Computed values

r2SCAN predicts that FeS (P63/mmc) (remark: doubtful: a missing or small moment may come from starting with too little spin, or none) has a V/N of 12.4 Å³/atom. In the lab, FeS (P-62c) shows a volume of 15.10 Å³/atom (diffraction).

LDA gives AgCo (R-3m) ((11-20)-layered antiferromagnetic order) a N(E) within ~0.4 eV of EF of 1.619 states/eV per atom and a highest spin moment of any atom of 1.324 μB.

PBEsol gives AlCd2LiTe4 (I-42m) (remark: without LO-TO splitting) a maximum zone-center phonon frequency (no LO-TO splitting) of 314 1/cm.

MACE-MPA-0 (machine-learned potential) predicts that InRhRuHf (P-43m) has a V/N of 16.9 Å³/atom.